As measured, MoB (I41/amd) has a volume of 10.23 Å³/atom (diffraction). Within r²SCAN, β-MoB is found to have an atomic volume of 10.3 Å³ per atom.
Within r2SCAN+rVV10, SnCu$_3$BiS$_4$ [Cm] is found to have a calculated E$_g$ (direct) of 0.32 eV.
Within r²SCAN, Au$_4$TiLa$_2$O$_2$ [P2$_1$/m] is found to have a net spin moment of 0.00 Bohr magnetons per atom.
Within r²SCAN, Al$_4$AuPt$_4$Rh$_2$Y [I4/mmm] is found to have a net spin moment of 0.00 Bohr magnetons per atom.